[TPSS] Sr2RuH6 [Fm-3m]: computed E_g = 2.4 eV
[PBEsol+DMFT] CrRh5(010) surface [Cmmm], 5.6 Å thick film: computed E_g = 0.0 eV
[HSE06] La4As2TeS(110) surface [Imma], 6.1 Å thick film: computed E_g = 0.0 eV
[PBEsol] Pd6CuAl2(100) surface [Fmmm], 8.0 Å thick film: computed E_g = 0.0 eV
[HSE06] PtSn4-type IrSn4(010) surface, 5.7 Å thick film: computed E_g = 0.0 eV [measured: bulk IrSn4 (I41/acd): band gap 0 eV (a metal, no gap)]
[mTASK] anhydrous magnesium sulfate(110) surface [I4_1/amd], 9.3 Å thick film (remark: doubtful: the result may have an error that comes from the set-up or the analysis): computed E_g = 8.4 eV
[PBEsol+DMFT] Ti4IrCu, thin (110)-oriented layer, approx. thickness 8 Å, Li instead of the outermost Cu: computed E_g = 0.0 eV
[HSE06] MgYAl [P6_3/mmc]: computed E_g = 0.0 eV
[HSE06] dialuminum trisulfide(100) surface [C2/m], 14.9 Å thick film: computed E_g = 2.7 eV [measured: bulk Al2S3 (P61): band gap 4.1 eV]
[HSEsol] Pd13Sn2 [P-1]: computed E_g = 0.0 eV
[HSE06] Mg2Sn2GeO8(100) surface [C2/m], 10.0 Å thick film: computed E_g = 4.4 eV
[HSE06] CoCuSn6 [R-3], (10-10) surface, 8.8 Å film: computed E_g = 0.0 eV
[PBEsol] Ni3Cu(100) surface [Imm2], 6.1 Å thick film: computed E_g = 0.0 eV
[B1WC] Sr6Si2SO [C2/m]: computed E_g = 1.3 eV
[HSE06] Ti4Rh5Al(101) surface [P4/mmm], 11.5 Å thick film: computed E_g = 0.0 eV
[HSE06] ZrNbVGe6 [P2]: computed E_g = 0.0 eV
[r2SCAN+D3(BJ)-ATM] PdSe6I2 [P-1], sheet, 1 layer: computed E_g = 1.2 eV
[PBEsol] SrBe2N2(100) surface [I4/mcm], 5.6 Å thick film: computed E_g = 1.3 eV
[HSE06] W2Mo3(110) surface [I4/mmm], 6.7 Å thick film: computed E_g = 0.0 eV
[HSE06] Ti2V3W [R-3m]: computed E_g = 0.0 eV
[HISS] burnt lime(10-11) surface [P6_3/mmc], 8.3 Å thick film: computed E_g = 4.1 eV [measured: bulk CaO (rock-salt, Fm-3m): band gap 7.09 eV]
[r2SCAN] Au4In2Sb [R-3m] (remark: doubtful: it relaxed to a cell whose proportions differ from the given one's by over 8%): computed E_g = 0.0 eV
[HSE06] TiGe2 [P6222], (11-20) surface, 10.6 Å film: computed E_g = 0.0 eV [measured: bulk TiGe2 (Fddd): band gap 0 eV (metallic, no gap)]
[HSE06] MgInVCl6(11-20) surface [P312], 12.6 Å thick film: computed E_g = 2.1 eV
[r2SCAN] Co3Si, thin (100)-oriented layer, approx. thickness 8 Å, Ni instead of the outermost Co: computed E_g = 0.0 eV
[HSE06] wurtzite-stannite Li2CdGeS4(010) surface, 13.6 Å thick film: computed E_g = 3.6 eV [measured: bulk Li2CdGeS4 (Pmn21): band gap 3.05 eV (powder, diffuse reflectance)]
[HSE06] SrGeS3 [Pm-3m]: computed E_g = 0.0 eV
[PBEsol] Ca2PbSnO6, thin (010)-oriented layer, approximately 12 Å thick, indexed in the unit cell of the ordered structure: computed E_g = 1.0 eV
[HSE06] ZrTa7C4 [P3m1]: computed E_g = 0.0 eV
[LDA] SrPbCa2Zn2S6 [Amm2]: computed E_g = 2.2 eV
[HSE06] NaCl-type yttrium monosulphide(001) surface, 16.4 Å thick film: computed E_g = 0.0 eV [measured: bulk YS (Fm-3m): band gap 0 eV (a metal, no gap)]
[HSE06] CoPtNi3(11-20) surface [R3m], 7.7 Å thick film: computed E_g = 0.0 eV